Ni$_2$N (dinickel nitride) (#123), (110) surface plane by r²SCAN → adsorption energy of whole H2O in r2SCAN -0.57 eV
MgTi3N4 (I4/mmm) by r2SCAN+rVV10 → shear modulus 210 GPa, Young's modulus 501 GPa
AlBrCa$_2$O$_3$ (#129) by an estimate of Ce³⁺'s light (PBEsol ΔSCF and a learned potential's force constants, scaled to measurement) → estimated energy of Ce³⁺'s 5d-4f emission 3.16 eV
N$_2$SiTi$_4$(0001) (#194) by r²SCAN → surface energy 2.14 J/m2